DFT results

DFT-LDA gives Ge2Bi2S5 (P-3m1) (+2.4% biaxial strain in the (0001) plane) (remark: doubtful: the gap is so narrow that the bands may be crossed or inverted) a computed band gap of 0.0 eV.
r²SCAN predicts that Cd5Be3S7Te (Cm) has a hole effective mass (harmonic mean over directions) of 0.571 m_e.
PBEsol+SOC predicts that CsReCl6 (R-3m) (at 1 GPa) has a net magnetic moment μ of 0.2 μ_B/atom.
DFT-LDA predicts that the potassium mercury chloride KHgCl3 (Pm-3m) has a wavenumber of the lowest-lying optical phonon at the Brillouin zone centre (negative if imaginary) of -52.45 cm⁻¹.
r²SCAN gives the cobalt nickel silicide Co3Ni2Si5 (C2/m) (fixed Co3Pt2Si5 cell) a computed band gap of 0.0 eV.
evGW@r²SCAN predicts that TeAsI (P21/m) (+2.4% (100) biaxial strain, out-of-plane dimension fixed) has a computed direct band gap of 1.515 eV.
mBEEF gives the platinum sulfide Pt5S (C2/m) (remark: doubtful: it includes the strain energy of another functional's geometry) a formation energy from the elements of 0.1 eV atom⁻¹.
GGA-PBEsol predicts that ScB6As7 (R3) (remark: without LO-TO splitting) has a top zone-centre optical mode of 649 cm⁻¹.
PET-OMat-S (machine-learned potential) predicts that Ti4NbMo5 intermetallic (P4/mmm) has a C44 of 0.89 GPa and an isotropic Poisson ratio (VRH) of 0.475.
PET-OMat-S (machine-learned potential) predicts that Ru2Co8Ni intermetallic (C2/m) has a bulk modulus B of 164 GPa.
rev-vdW-DF2 gives SnZrSe2Te2 (Cm) a formation energy from the elements of -0.6 eV atom⁻¹.
In experiments on Ca3GeO (Pm-3m), the volume is 21.14 Å³/atom (diffraction). HSE predicts that Ca3GeO (Imma) has an average volume per atom of 21 Å³/atom.
rVV10 gives the nickel tantalum selenide NiTa2Se6 (C2/m) (under 2 GPa pressure) a DOS within ~0.2 eV of E_F of 0.205 states/eV per atom.
GGA-PBEsol predicts that ordered Ge0.75Si0.25C (Pm) has a DOS within ~0.2 eV of E_F of 0.209 states/eV per atom.
r²SCAN gives Ru2RhNi2Ga5 intermetallic (R-3m) a spectral reflectance at 589 nm of 48.60 %, a n at 589 nm of 2.672, an imaginary part of the refractive index at 589 nm of 2.704, a n at 193 nm of 2.458 and an imaginary part of the refractive index at 193 nm of 2.211.
GGA-PBEsol predicts that Sn6GeSi5 (P3m1) (under biaxial strain of -1.5% in the (11-20) plane) has an average volume per atom of 27 Å³/atom.